First-principles data

Mg2Zn6S5Se3 (P3m1)
functional: GGA-PBEsol
volume: 21.2 Å³ per atom

Ga2Al4N5As (Cm)
functional: PET-OMat-S (machine-learned potential)
volume: 12.6 Å³ per atom

WTiV2C4 (Pmm2)
functional: GGA-PBEsol
volume: 9.7 Å³ per atom

anti-rutile Ti2N, uniaxial [110] strain of -1.5%
functional: r²SCAN-L
volume: 12.2 Å³ per atom
experiment: unstrained Ti2N (P42/mnm): volume 12.37 Å³/atom (diffraction)

LiAlI4 (I-4)
functional: PET-OMAD-S+D3(BJ) (machine-learned potential)
volume: 34.1 Å³ per atom

Sr2PbSe3 (P-3m1)
functional: r²SCAN
volume: 30.6 Å³ per atom

Si3CGe2 (I-4m2), -2.4% uniaxial strain along [110]
functional: PET-OMAD-S (machine-learned potential)
volume: 16.8 Å³ per atom

MgZn4Se5 (R3m)
functional: GGA-PBEsol
volume: 23.1 Å³ per atom

Pd4Se (P-42_1c), uniaxial [001] strain of +1.2%
functional: OFR2
volume: 15.6 Å³ per atom

V4C2PS (P-6m2)
functional: r²SCAN
volume: 11.1 Å³ per atom

NbRuIrCo (Pmmm)
functional: DFT-LDA
volume: 13.3 Å³ per atom

Ge3Sn3C2 (Pmm2)
functional: GGA-PBEsol
volume: 19.6 Å³ per atom

bismuthinite (Bi2S3), (100) plane strained biaxially by +0.75%
functional: MACE-MPA-0+D3(BJ) (machine-learned potential)
volume: 24.6 Å³ per atom
experiment: unstrained Bi2S3 (Pnma): volume 25.36 Å³/atom (diffraction)

Os2Se5 (C2/m)
functional: DFT-LDA
volume: 22.6 Å³ per atom

Ni3Sn (I4/mmm)
functional: GGA-PBEsol
volume: 12.4 Å³ per atom
experiment: Ni3Sn (Fm-3m): volume 13.37 Å³/atom (diffraction)

YAuInAl4 (P4/mmm)
functional: r²SCAN+SOC
volume: 19.8 Å³ per atom

LaNiCuGa (R3m)
functional: MACE-MPA-0 (machine-learned potential)
volume: 19.1 Å³ per atom

Nb3CoMo4 (P4/mmm)
functional: MACE-MPA-0 (machine-learned potential)
volume: 16.0 Å³ per atom

Na2MgHgF6 (R3), uniaxial [1-100] strain of -1%
functional: PET-MAD-S 1.6 (machine-learned potential)
volume: 13.2 Å³ per atom

Sc3CoIn2 (P4/mmm), +1.2% biaxial strain in the (110) plane
functional: GGA-PBEsol
volume: 19.6 Å³ per atom

BaFe2PAs (I4mm), +1.5% uniaxial strain along [100]
functional: PET-OMat-S (machine-learned potential)
volume: 19.3 Å³ per atom

K2NaAg3Sb2 (R-3m)
functional: PET-OMat-S+D3(BJ) (machine-learned potential)
volume: 28.4 Å³ per atom

RuPdO2 (R-3m)
functional: AM05
volume: 11.1 Å³ per atom

CoAu5 (Cmmm)
functional: r²SCAN+rVV10
remark: not the ground state
volume: 16.5 Å³ per atom

GeS2 (P2_1/c)
functional: DFT-LDA
volume: 22.3 Å³ per atom
experiment: GeS2 (I-42d): volume 22.88 Å³/atom (diffraction)

CoIrGe2 (Pmn2_1)
functional: HSE
remark: doubtful: it relaxed to a cell whose proportions differ from the given one's by over 8%
volume: 14.0 Å³ per atom

LaLuAg2Cu2Zn6 (Imm2), (010) plane strained biaxially by +0.8%
functional: r²SCAN
volume: 17.4 Å³ per atom

CaCuO2 (P4/mmm), uniaxial [110] strain of -1.5%
functional: DFT-LDA
volume: 11.0 Å³ per atom

wolframite-type NiWO4
functional: r²SCAN+rVV10
remark: not the ground state
volume: 10.5 Å³ per atom
experiment: volume 10.65 Å³/atom (diffraction)

WMo2 (Fmmm)
functional: HSE
volume: 15.5 Å³ per atom

CsAgCdSe2 (Cmme)
functional: r²SCAN
volume: 31.5 Å³ per atom

CaRu2SiGe (I4mm)
functional: SevenNet-l3i5 (machine-learned potential)
volume: 17.9 Å³ per atom